Computed values

When ZrTi3O8 in Cmmm (+1.5% shear strain between [100] and [010]) is calculated with DFT (LDA), the frequency of the lowest Γ-point optical mode (negative values denote imaginary frequencies) is -63.09 cm⁻¹. We ran DFT (PBEsol) on Sr₂TaSnO₆ in P4/mmm (remark: doubtful) and found that its density of states within about 0.2 eV of the Fermi energy is 0.186 states/eV per atom. We ran PET-OMat-S (machine-learned potential) on a sheet of MnBiSbTe4 (+2.4% biaxial strain in its plane) and found that its E_strain is 7.826 meV per atom and its average in-plane stress (tensile positive) is 2.152 N/m. We ran LDA+U on Cu₂CdSnO₄ in C2/m (remark: doubtful: the gap is so narrow that the bands may be inverted) and found that its CBM effective mass is 0.38 mₑ. We ran SCAN on InGaPAs in R3m (remark: doubtful: it includes the strain energy of another functional's geometry) and found that its formation enthalpy is -0.35 eV/atom. We ran PBEsol+SOC on InAlAsBi in P3m1 and found that its calculated energy gap is 0.00 eV. When MgGeO₂ in P4mm is calculated with DFT (LDA), the directional harmonic mean hole mass ⟨1/m_h*⟩⁻¹ is 1.136 mₑ. Experiment gives SrSnO3 (orthorhombic, Pnma) a density of 6.56 g/cm³ (powder, X-ray density). When SrSnO₃ in Imma is calculated with DFT (PBE), the volumetric mass density is 6.149 g/cm3, the average nearest-neighbour interatomic distance is 2.170 Å, the lattice parameter a is 5.785 Å, the unit cell dimension b is 8.148 Å, the c-axis lattice parameter is 5.828 Å and the average nearest-neighbor distance at the 6-coordinate Sn site is 2.087 Å. As measured, unstrained RbNbO3 (Amm2) has a volume of 13.63 Å³/atom (300 K, diffraction). We ran PET-OMat-S (machine-learned potential) on orthorhombic perovskite RbNbO₃ (uniaxially strained by -2.4% along [001]) and found that its volume is 14.4 Å³ per atom. When Ru₃Co₅ in Pmm2 is calculated with WC, the magnetic moment per atom is 0.73 Bohr magnetons per atom. When SrHfO₃ in P4/mbm (-4.5% biaxial strain parallel to (110)) is calculated with DFT (PBE), the volume is 13.0 Å³ per atom. When IrPt₂ in Immm (+3% biaxial strain parallel to (001)) is calculated with revTPSS, the average Fermi velocity is 3.399 10⁵ m/s. When FeCo₂NiB₂ in Cm ((010) plane strained biaxially by +2%, remaining dimensions unchanged) is calculated with DFT (PBEsol) (remark: doubtful), the E_strain is 12.49 meV per atom. Experimentally, GeO2 (P42/mnm) has a band gap of 4.68 eV (rutile, 10 K, optical absorption). When rutile GeO₂ is calculated with hybrid DFT (HSE06), the calculated energy gap is 3.54 eV. We ran optB88-vdW on GeSi₂C₂Sn in Cm (under uniaxial strain of +1.5% in the [010] direction, other dimensions fixed) and found that its density of states within about 0.2 eV of the Fermi energy is 0.043 states/eV per atom. We ran PBEsol0 on Li₂FeO₃ in Cmc2₁ (remark: doubtful: the step to a band edge, which was taken from another method's bands, may not hold here) and found that its calculated energy gap is 2.94 eV. We ran HSE06@PBE on W₂SSe₃ in P-3m1 and found that its calculated energy gap is 1.01 eV. We ran DFT (PBEsol) on InAl₃O₆ in R-3 (with the lattice vectors of GaAl₃O₆) (remark: without LO-TO splitting) and found that its highest optical phonon frequency at Γ is 792 cm⁻¹. We ran DFT (r2SCAN) on AgAl in Pm (+1.5% biaxial strain parallel to (001)) and found that its longest Ag–X distance (X = first-shell neighbor) is 2.979 Å and its ε_zz (z normal to the (001) plane) is -1.451 %. When BaCa3O4 in C2/m (on the lattice of SrCa3O4) is calculated with HSE06@PBE, the calculated minimum direct band gap is 4.598 eV. When AlSb in Cmcm (+3% uniaxial strain along [010]) is calculated with PET-OMat-S (machine-learned potential), the frequency of the lowest Γ-point optical mode (negative values denote imaginary frequencies) is 52.96 cm⁻¹. We ran PBE+SOC on HfSiC₂ in P6₃mc and found that its formation enthalpy is -0.08 eV/atom. When In2AlN3 in P3m1 (+2% biaxial strain in the (0001) plane, other dimensions held) is calculated with AM05, the directional harmonic mean hole mass ⟨1/m_h*⟩⁻¹ is 0.184 mₑ. We ran DFT (PBEsol) on SnGe3Si12 in R3m (-0.75% biaxial strain in the (0001) plane) and found that its E_strain is 1.499 meV per atom and its average in-plane stress (tensile positive) is -1.491 GPa.